| crystal | symmetry | case | theory | remark | result | observed |
|---|---|---|---|---|---|---|
| Ga2AlP2Sb | P3m1 | - | PET-OMat-S (machine-learned potential) | - | enthalpy of formation -0.3 eV/atom | - |
| Pd2Au3Cd2Si3 | P2/m | - | PET-OMat-S (machine-learned potential) | - | enthalpy of formation -0.2 eV/atom | - |
| Ge2Sn | P-3m1 | - | DFT (PBE) | - | V/N 28 Å^3/atom | - |
| ScGaO3 | R32 | -1.2% biaxial strain in the (0001) plane | r2SCAN meta-GGA | - | V/N 11 Å^3/atom | - |
| Zr2Se3S | - | two-dimensional crystal, -3% in-plane biaxial strain | DFT (PBEsol) | - | avg. NN distance rNN 2.587 Å; thickness excluding van der Waals radii 3.304 Å; shortest Zr nearest-neighbour distance 2.519 Å; longest Zr–X distance (X = first-shell neighbor) 2.671 Å | - |
| Mn3Ag2GaO8 | P2/c | - | PBE+U | - | largest local spin magnetic moment μ_spin 4.070 Bohr magnetons | - |
| WMoO6 | Cmm2 | under uniaxial strain of +1% in the [100] direction | MACE-MPA-0 (machine-learned potential) | - | strain energy Es 0.466 meV atom⁻¹; uniaxial normal stress (compression negative) 1.032 GPa | - |
| V2NbN3 | P-3m1 | - | PET-OMat-S (machine-learned potential) | - | V/N 10 Å^3/atom | - |
| YIn2N3 | P-3m1 | - | DFT (PBE) | - | compression modulus 156 GPa | - |
| trigonal Te | P3121 | -0.75% biaxial strain in the (11-20) plane | PBE+D3(BJ) | without LO-TO splitting | highest-frequency Γ mode without LO–TO splitting 129 cm⁻¹ | unstrained Te (P3221): highest zone-centre phonon 142 cm⁻¹ (Raman) |
| LaCoAs | P6_3/mmc | - | DFT (PBE) | - | lattice parameter a 4.116 Å; cell parameter along the c axis 16.86 Å | - |
| LiAgF2 | Pmn2_1 | - | DFT (PBE) | - | lattice parameter a 3.143 Å; b-axis lattice constant 6.800 Å; cell parameter along the c axis 5.092 Å; volumetric mass density 4.663 g/cm3; avg. NN distance rNN 1.988 Å | - |
| Na2Au | I4/mcm | - | DFT (PBE) | - | lattice parameter a 7.374 Å; cell parameter along the c axis 5.670 Å; volumetric mass density 5.235 g/cm3; avg. NN distance rNN 2.996 Å | a = 7.417, c = 5.522 Å (CuAl2 type) |
| Ti4C3N | Pm-3m | - | DFT-LDA | - | near-Fermi-level density of states (DOS, window half-width ≈ 0.2 eV) 0.229 states/eV per atom | - |
| HfNbTi2O8 | Pmmm | - | SevenNet-0 (machine-learned potential) | - | polycrystalline shear modulus in the Voigt-Reuss-Hill approximation 81.23 GPa; modulus of elasticity (Hill average) 215.8 GPa; Poisson's ratio (Hill) 0.328; longitudinal sound velocity vl (polycrystalline) 7.337 km/s; transverse wave speed cT in a polycrystalline solid 3.710 km/s; θD^el 546.9 K | - |
| Ti2Pt2S4Te3Se | - | sheet | DFT (PBE) | doubtful | work function 4.6 eV | - |